{"formula": "Sr₄PoS₃", "sg": "Pm3̄m", "xc": "DFT-PBEsol", "mean electronic dielectric constant ε∞": 5.427, "mean long-wavelength refractive index": 2.330, "optical birefringence (extraordinary minus ordinary)": 0.000}
{"formula": "CdI2-type HfS₂", "case": "+1.5% isotropic strain within the (0001) plane", "xc": "r2SCAN+D3(BJ)", "V/N [Å^3/atom]": 23}
{"formula": "CsKBi2O4", "sg": "C2", "xc": "DFT-PBEsol", "theoretical band gap [eV]": 2.1}
{"formula": "ordered Na₀.₅Li₀.₅Cl", "sg": "Amm2", "xc": "PET-OMat-S (machine-learned potential)", "V/N [Å^3/atom]": 24}
{"formula": "MgNi2Ga", "sg": "P4/mmm", "case": "on the lattice of MgPd2Ga", "xc": "DFT-HSE06", "DOS within ~0.2 eV of EF [states/eV per atom]": 0.279, "spin polarisation in the vicinity of the Fermi level [%]": -12.14, "maximum site-projected spin moment [Bohr magnetons]": 0.562}
{"formula": "BeHg3S4", "sg": "I-42m", "xc": "DFT-r2SCAN", "conduction-band effective mass [m_e]": 0.11}
{"formula": "SnBiSe₃", "sg": "R3̄", "xc": "r2SCAN+D3(BJ)", "density [g cm⁻³]": 6.381, "⟨dNN⟩ [angstrom]": 2.639, "cell length a [angstrom]": 7.031, "lattice constant c [angstrom]": 20.59, "average Sn-site bond length (4 nearest neighbors) [angstrom]": 2.598}
{"formula": "B₂AsN", "sg": "P4̄m2", "xc": "SG4", "remark": "without LO-TO splitting", "maximum zone-center phonon frequency (no LO-TO splitting) [cm⁻¹]": 833}
{"formula": "NbAuAl₂", "sg": "P4/mmm", "case": "under biaxial strain of +2% in the (100) plane, other dimensions fixed", "xc": "rMS-RPBEl", "theoretical band gap [eV]": 0.0}
{"formula": "Sr₂PtSe", "sg": "P4/mmm", "xc": "DFT-r2SCAN", "remark": "doubtful: two programs disagree under PBEsol", "conduction-band effective mass [m_e]": 0.21}
{"formula": "KNaMgTe2", "sg": "I-4m2", "xc": "DFT-r2SCAN", "theoretical band gap [eV]": 2.3}
{"formula": "Mo₄SnPN₂", "sg": "P6̄m2", "xc": "DFT-HSE06", "bulk modulus B0 [GPa]": 212}
{"formula": "Y₂AuAg₃", "sg": "P4mm", "xc": "mBEEF", "theoretical band gap [eV]": 0.0}
{"formula": "MoO₂Br₂", "sg": "Cc", "xc": "r2SCAN+rVV10", "V/N [Å^3/atom]": 22}
{"formula": "In", "sg": "I4/mmm", "case": "+0.8% uniaxial strain along [110]", "xc": "DFT-PBEsol", "electron-phonon resistivity at 300 K [micro-ohm cm]": 7, "lab value": "unstrained In (face-centered tetragonal, I4/mmm): resistivity = 8.8 μΩ cm (295 K)"}
{"formula": "Zn₃Sn", "sg": "R3̄m", "xc": "DFT-PBEsol", "elastic stiffness coefficient c13 [GPa]": 51.21, "elastic stiffness coefficient c33 [GPa]": 122.4, "elastic stiffness coefficient c44 [GPa]": 22.18, "Drude plasma energy ħω_p averaged over directions [eV]": 9.327, "free-carrier plasma energy in the ab plane [eV]": 10.20, "free-carrier plasma energy in the c direction [eV]": 7.282}
{"formula": "ordered BiTa₀.₅Nb₀.₅O₄", "sg": "P2", "xc": "DFT-HSE06", "theoretical band gap [eV]": 3.5}
{"formula": "SC16 GaAs", "case": "+1% strain applied along the [001] axis", "xc": "SevenNet-l3i5 (machine-learned potential)", "V/N [Å^3/atom]": 22, "lab value": "unstrained GaAs (F-43m): volume = 22.59 Å³/atom (diffraction)"}
{"formula": "V4Ni", "sg": "C2/m", "xc": "DFT-r2SCAN", "DOS within ~0.2 eV of EF [states/eV per atom]": 1.040}
{"formula": "B19 WIr", "sg": "Pmma", "case": "-2.25% biaxial strain in the (010) plane", "xc": "DFT-PBEsol", "minimum optical phonon frequency ω_min at the Γ point (imaginary modes negative) [cm⁻¹]": 110.9}
{"formula": "ordered Zr₁.₅Hf₀.₅N", "sg": "Amm2", "xc": "DFT-r2SCAN", "remark": "doubtful", "electron-phonon resistivity at 300 K [micro-ohm cm]": 29}
{"formula": "Y₂Ni₂Te", "sg": "P6̄m2", "xc": "HSEsol+SOC", "V/N [Å^3/atom]": 22}
{"formula": "WO3", "sg": "P21/c", "case": "+3.6% shear strain between [001] and [010]", "xc": "r2SCAN+SOC", "energy difference ΔE with respect to the unstrained lattice [meV atom⁻¹]": 2.798, "σ_shear [GPa]": 1.826}
{"formula": "MgAg₂SiS₄", "sg": "I4̄2m", "xc": "SCAN+rVV10", "directionally averaged hole effective mass (harmonic mean) [m_e]": 1.129}